First-principles data

According to SCAN+rVV10, ZnCd5SeSTe4 [P3m1] (superlattice with a 2 + 2 repeat) (remark: doubtful: it includes the strain energy of another functional's geometry) has a formation energy from the elements of -0.51 eV atom⁻¹.
According to PET-MAD-S 1.6 (machine-learned potential), TiRh4ZnCdAl [P4/mmm] (3 + 3 superlattice) has an atomic volume of 14.4 A^3/atom.
At the DFT-PBEsol level, LaPdAl2 [Cmcm] shows a formation energy from the elements of -0.71 eV atom⁻¹.
At the DFT-HSE06 level, Ge2AsP [Aem2] (2 + 2 superlattice) shows a density of states within about 0.4 eV of the Fermi energy of 0.199 states/eV per atom.
According to PET-OMat-S (machine-learned potential), Ti2Pb [Cmcm] has a formation energy from the elements of -0.05 eV atom⁻¹.
According to DFT-HSE06, Ti2Rh [I4/mmm] (remark: doubtful: it includes the strain energy of another functional's geometry) has a formation energy from the elements of -0.77 eV atom⁻¹.
At the DFT-PBEsol level, WCo [Pmma] shows a density of states within about 0.4 eV of the Fermi energy of 0.898 states/eV per atom.
At the DFT-r2SCAN level, ZnInAsSe [R3m] shows a hole effective mass (harmonic mean over directions) of 0.132 m₀.
According to DFT-PBEsol, AgLaPdPtAl2 [P2/c] (superlattice with a 2 + 2 repeat) has a formation energy from the elements of -0.78 eV atom⁻¹.
At the rSCAN level, In2Ga2P2AsSb [C2] (superlattice with a 1 + 1 repeat) shows a hole effective mass (harmonic mean over directions) of 0.114 m₀.
At the DFT-PBEsol level, RhPt2AlGa [Cmmm] (2 + 2 superlattice) shows a formation energy from the elements of -0.71 eV atom⁻¹.
According to DFT-PBEsol, MnCo3Al4 [P4/mmm] has an atomic volume of 11.6 A^3/atom.
According to DFT-PBEsol, Ta6AgAu [P4/mmm] (superlattice with a 2 + 2 repeat) has a density of states within about 0.4 eV of the Fermi energy of 0.882 states/eV per atom.
At the PET-OMat-S (machine-learned potential) level, ScTiGa [P4/nmm] shows an incompressibility of 82 GPa.
At the DFT-PBEsol level, TaTiCo2Pt2Al2 [Pmm2] (superlattice with a 1 + 1 repeat) shows a density of states within about 0.4 eV of the Fermi energy of 0.758 states/eV per atom.
At the PBEsol+D3(BJ) level, a 2D sheet of GaTeSiAs (parallel-stacked bilayer, Te on top of Te) (remark: doubtful) shows an ionisation energy of 4.93 eV.
According to DFT-HSE06, hcp Ru [P63/mmc] has an atomic volume of 13.2 A^3/atom. Measurements on Ru (P63/mmc) find a volume of 13.55 Å³/atom (diffraction).
According to DFT-HSE06, AlGaTe3 [Imm2] (superlattice with a 1 + 1 repeat) has a mass density of 4.427 g/cm3, a mean nearest-neighbor separation of 2.603 Å, a lattice constant a of 7.721 Å, a cell length b of 7.772 Å, a c lattice constant of 11.99 Å and a mean Al–neighbor distance (4 nearest neighbors) of 2.638 Å.
According to DFT-HSE06, NiSnBiSb [Pm] (superlattice with a 1 + 1 repeat) has a calculated energy band gap of 0.00 eV.
According to DFT-PBEsol, NiAs-type AlAs [P63/mmc] has a formation energy from the elements of -0.26 eV atom⁻¹. Measurements on AlAs (F-43m) find a formation enthalpy of -116.3 kJ/mol (298.15 K).
At the DFT (LDA) level, Fe3Co3Ni2 [P2/m] (1 + 1 superlattice) shows a net magnetization of 1.55 μ_B/atom.
According to DFT-HSE06, Ti2ZnCdMg4 [P4/mmm] (superlattice with a 1 + 1 repeat) (remark: not the ground state; doubtful: the cells may be in different spin or electronic states, so their differences needn't come from the stated change) has a density of states within about 0.4 eV of the Fermi energy of 0.322 states/eV per atom.
At the HSE06+D3 level, a sheet of NiO2 (two layers, parallel, O over Ni) shows a lattice constant a of 2.760 Å, a mean nearest-neighbor separation of 1.846 Å, a thickness excluding van der Waals radii of 6.483 Å and a center-to-center interlayer distance of 4.615 Å.
At the MS2 level, PdPbSe [Pca21] (remark: doubtful: it includes the strain energy of another functional's geometry) shows a formation energy from the elements of -0.37 eV atom⁻¹.